DFT results

formula; space group; system; experimental value; theory; remark; result
AlRbPBr; Cc, monoclinic; (100) plane strained biaxially by +0.5%; -; DFT-PBEsol; -; "strain energy per atom 0.113 meV per atom; average of the two in-plane principal stresses (tension taken as positive) 0.158 GPa"
AlInYSb₃; I4mm, tetragonal; -; -; DFT-PBE; -; ΔEf -0.29 eV per atom
Nb2CrSi6; C222; -; -; DFT-PBE; -; mean atomic volume 13.9 Å³/atom
GaAlAs₂; P4̄m2, tetragonal; (001) plane strained biaxially by +1.6%; -; DFT-PBE; -; calculated E_gap 0.61 eV
Co₂Mn; P3̄m1, trigonal; -; -; MACE-MPA-0 (machine-learned potential); -; mean atomic volume 10.9 Å³/atom
In₅P₂As₃; Imm2, orthorhombic; (010) plane strained biaxially by +0.75%; -; PET-OMat-S (machine-learned potential); -; mean atomic volume 28.6 Å³/atom
AuCuIn8; C222; -4.5% biaxial strain in the (001) plane; -; PET-OMat-S (machine-learned potential); -; "strain energy per atom 16.44 meV per atom; average of the two in-plane principal stresses (tension taken as positive) -2.189 GPa"
Sn₄Cu₅Fe₄Ba; I4/mcm, tetragonal; -; -; DFT-PBE; -; "cell parameter a 8.682 angstrom; c 12.78 angstrom"
TlGaSeTe; P-6m2; -; -; PBE+D3(BJ); -; mean atomic volume 30.5 Å³/atom
Ga₂TeSe; Cm, monoclinic; -; -; DFT (LDA); -; effective mass of electrons 0.08 m_0
HfSi₄C₅; P3m1, trigonal; -; -; DFT-PBEsol; -; effective mass of electrons 1.01 m_0
ZnCdGeO₄; Imma, orthorhombic; -; -; SevenNet-0 (machine-learned potential); -; K0 132 GPa
NbVC₂; Fd3̄m, cubic; -; -; DFT-r2SCAN; -; near-Fermi-level density of states (DOS, window half-width ≈ 0.4 eV) 0.446 states/eV per atom
Al₆P₅As; Cm, monoclinic; -; -; PET-OMAD-S (machine-learned potential); -; "Hill shear modulus 41.49 GPa; VRH Young's modulus 106.1 GPa; ν (Hill average) 0.279; empirically estimated Vickers hardness 6.266 GPa; polycrystalline longitudinal elastic wave velocity vl 7.212 km s⁻¹; polycrystalline shear wave velocity 3.995 km s⁻¹"
BiLi₆KO₆; R3̄m, rhombohedral; +1.5% strain along the [11̄00] axis, no transverse cell relaxation; -; HSE06@PBE; -; calculated E_gap 2.90 eV
cotunnite (PbCl₂); -; +2.25% equibiaxial strain in (010), other strain components zero; unstrained PbCl2 (orthorhombic, Pnma): band gap 4.88 eV (298 K); PBE0@PBE; -; calculated E_gap 5.50 eV
ZnPtOSe; R3m, rhombohedral; -; -; PET-OMat-S (machine-learned potential); without LO-TO splitting; ω_max(Γ) 476 cm⁻¹
phenacite-type Ge₃N₄; -; +1.5% strain along the [11̄00] axis, no transverse cell relaxation; -; HSE06@PBE; -; calculated E_gap 3.43 eV
CaCu5-type Ni₅La; P6/mmm, hexagonal; pressurized to 4 GPa; -; DFT-PBEsol; doubtful; magnetization M 0.20 Bohr magnetons per atom
HfTiMo2; P2/m; -; -; BLYP; -; near-Fermi-level density of states (DOS, window half-width ≈ 0.2 eV) 1.126 states/eV per atom
PbFCl-type CaFCl; -; -; -; AM05; doubtful; mh* (harmonic average over directions) 1.579 m_0
TiSi; Cmmm, orthorhombic; -; TiSi (Pnma): Young's modulus 214.84 GPa; DFT (LDA); -; "near-Fermi-level density of states (DOS, window half-width ≈ 0.2 eV) 0.524 states/eV per atom; average Fermi velocity 4.513 10⁵ m/s; Hill shear modulus 63.90 GPa; VRH Young's modulus 168.0 GPa; ν (Hill average) 0.315; polycrystalline longitudinal elastic wave velocity vl 7.188 km s⁻¹"
Sn₄Cu; Ccce, orthorhombic; +2% equibiaxial strain in (001), other strain components zero; -; DFT (LDA); doubtful; near-Fermi-level density of states (DOS, window half-width ≈ 0.2 eV) 0.415 states/eV per atom
Mn₃Se₂Te; P3m1, trigonal; -; -; DFT-PBEsol; -; "near-Fermi-level density of states (DOS, window half-width ≈ 0.4 eV) 0.720 states/eV per atom; spin polarisation near the Fermi level 0.59 %; largest on-site spin moment 4.016 μB"
ScFeLa₂O₆; R3̄, rhombohedral; uniaxial strain ∥ [0001]: +3%; -; WC; -; magnetization M 0.50 Bohr magnetons per atom
Zn₅MgO₆; R3, rhombohedral; (0001) plane strained biaxially by -2%; -; rigid-ion Morse (force field); -; mean atomic volume 11.5 Å³/atom
V₂Ti₂Si₃Ge; Pm, monoclinic; uniaxial strain ∥ [100]: +1.2%; -; MACE-MPA-0 (machine-learned potential); -; "strain energy per atom 1.639 meV per atom; tension-positive uniaxial stress 3.041 GPa"
VNb₂TaO₁₀; Pm, monoclinic; -; -; DFT-r2SCAN; -; mh* (harmonic average over directions) 2.658 m_0
PtHfRb₄Br₁₂; P3̄m1, trigonal; -; -; DFT-PBEsol; doubtful; mh* (harmonic average over directions) 1.443 m_0
MoNbS₄; P6̄m2, hexagonal; uniaxial strain ∥ [112̄0]: +1.5%; -; GFN1-xTB (tight binding); -; mean atomic volume 17.2 Å³/atom
CuPtIr; P3m1, trigonal; fixed CoPtCu cell; -; revPBE; -; "near-Fermi-level density of states (DOS, window half-width ≈ 0.2 eV) 1.161 states/eV per atom; average Fermi velocity 3.796 10⁵ m/s"
hexagonal CdTe; -; (0001) plane strained biaxially by -0.5%; unstrained CdTe (F-43m): volume 34.01 Å³/atom (diffraction); SevenNet-0 (machine-learned potential); -; mean atomic volume 36.2 Å³/atom